DFT results

Formula  Symmetry  Case  Method  Remark  Result  experimental value
cubic CdSe  F4̄3m  -0.8% uniaxial strain along [111]  DFT-PBEsol  -  mean phonon thermal conductivity κph at a temperature of 300 K 8.479 W/m·K; κL perpendicular to c at 300 K 8.434 W/m·K; c-axis lattice thermal conductivity at 300 K 8.568 W/m·K; orientation-averaged phonon thermal conductivity at 300 K for isotopically pure material 8.776 W/m·K  CdSe (hexagonal, P63mc): thermal conductivity = 6.9 W/(m K) (single crystal, along c, undoped); unstrained CdSe (P63mc): thermal conductivity = 9 W/(m K) (295 K); unstrained CdSe (hexagonal, point group 6mm, P63mc): thermal conductivity = 6.2 W/(m K) (single crystal, in the basal plane, 293 K)
SrPt3Si2  P6/mmm  -  SevenNet-0 (machine-learned potential)  -  bulk modulus 138 GPa  -
ordered Mg₀.₅Hg₀.₅S  R3̄m  -  r2SCAN+D3(BJ)  -  calculated Eg^dir 2.376 eV  -
Zn4SnSiO8  F-43m  -  PET-OMAD-S (machine-learned potential)  -  isotropic aggregate VP 6.126 km/s; transverse acoustic velocity vT in polycrystalline form 2.642 km/s; θD^el 404.1 K  -
Al₂LaZn₃  P6/mmm  -  DFT-HSE06  -  density of electronic states g(E) within roughly 0.2 eV on either side of the Fermi level 0.452 states/eV per atom  -
Y₂TiNbGe₂  P4̄m2  -  DFT-HSE06  -  bulk modulus 102 GPa  -
ordered Mg₀.₅Cd₀.₂₅Zn₀.₂₅O  P4mm  -4.5% biaxial strain in the (001) plane  DFT-r2SCAN  -  strain perpendicular to the (001) plane 11.23 %  -
ReSn₂S₂Se₄  P3m1  -  DFT-HSE06  -  density of electronic states g(E) within roughly 0.2 eV on either side of the Fermi level 0.260 states/eV per atom  -
ordered TiPtGe₀.₂₅Si₀.₇₅  I4̄2m  -  DFT-r2SCAN  -  calculated energy band gap 1.1 eV  -
ordered Cs₀.₇₅Rb₁.₂₅S  Pm  -  HISS+SOC  -  average electron effective mass 0.34 m₀  -
InSbS₄  C2/m  -  DFT-PBEsol  -  bulk modulus 26 GPa  -
BeCuInSe3  Cm  -  PBE0  -  calculated energy band gap 2.1 eV  -
NbWTi₂C₄  R3m  -  DFT-r2SCAN  -  min. optical phonon freq. at Γ (imag. as negative) 92.58 cm-1  -
CaCdF₄  I4₁/amd  -  DFT-PBEsol  -  min. optical phonon freq. at Γ (imag. as negative) 77.19 cm-1; direction-averaged optical dielectric constant 2.587; long-wavelength index of refraction (isotropic average) 1.609; extraordinary minus ordinary refractive index 0.002  -
CaY₂SbN  P4/mmm  -  HISS+SOC  -  density of electronic states g(E) within roughly 0.2 eV on either side of the Fermi level 0.510 states/eV per atom  -
ordered Ba₀.₅Sr₀.₅F  R3̄m  +1.5% biaxial strain in the (0001) plane  PET-MAD-S 1.6 (machine-learned potential)  -  volume per atom 29 Å³/atom  -
Hg5Se2Te3  R3m  -0.75% uniaxial strain along [1-100]  SevenNet-l3i5 (machine-learned potential)  -  min. optical phonon freq. at Γ (imag. as negative) 15.73 cm-1  -
Fr2HfF6  P-3m1  -  DFT-r2SCAN  -  E_f -3.7 eV atom⁻¹  -
TaIrSi  F4̄3m  -  mTASK  -  directionally averaged hole effective mass (harmonic mean) 0.645 m₀  -
ordered SrAg₂GaSn₀.₅Si₀.₅  C2  -  DFT-HSE06  -  calculated energy band gap 0.0 eV  -
Co₂NiAl  P4/mmm  at 3 GPa  DFT-r2SCAN  -  unit cell dimension a 3.413 angstrom; c 3.805 angstrom; volumetric mass density 7.624 g/cc; mean NN distance 2.413 angstrom; shortest Ni–neighbor distance in the first coordination shell 2.413 angstrom; longest Ni–neighbour distance in the first coordination sphere 2.556 angstrom  -
Ca₂Li₂SeTeF₂  P4mm  -  DFT-PBEsol  -  E_f -2.3 eV atom⁻¹  -
Pt7Ni2  P-31m  at 7.5 GPa  DFT-r2SCAN  -  unit cell dimension a 4.721 angstrom; c 6.596 angstrom; volumetric mass density 19.34 g/cc; mean NN distance 2.639 angstrom; shortest Pt–neighbor distance in the first coordination shell 2.637 angstrom; longest Pt–neighbour distance in the first coordination sphere 2.839 angstrom  -
CdHfN2  I-42d  -  AM05  doubtful  directionally averaged hole effective mass (harmonic mean) 1.289 m₀  -
Mg₂PbSiPAs₃  P1  -  DFT-r2SCAN  -  E_f -0.4 eV atom⁻¹  -
ordered ZrPtGa₀.₅Al₀.₅  P6̄m2  -  SG4  -  volume per atom 17 Å³/atom  -
CsTcF₆  Fm3̄m  -  SevenNet-0 (machine-learned potential)  without LO-TO splitting  highest optical phonon frequency at Γ 581 cm-1  -
BaMg₂CdGa  I4mm  -  rev-vdW-DF2  doubtful: it includes the strain energy of another functional's geometry  E_f -0.3 eV atom⁻¹  -
B₃N₂P  I4̄m2  -  mBJ  -  average electron effective mass 0.49 m₀  -
MnO  P6₃mc  -  DFT-PBEsol  not the ground state  net magnetization 2.5 μB/atom  -
CoAg₂Cu  P4/mmm  -  DFT-r2SCAN  without LO-TO splitting  highest optical phonon frequency at Γ 211 cm-1  -
MgAgAs  P4/nmm  -  DFT-HSE06  -  density of electronic states g(E) within roughly 0.2 eV on either side of the Fermi level 0.030 states/eV per atom; shear modulus (VRH average) 30.93 GPa; Young's modulus (Voigt–Reuss–Hill average) 81.38 GPa; elastic stiffness c11 122.3 GPa; elastic stiffness c12 34.26 GPa; elastic stiffness c13 59.05 GPa  -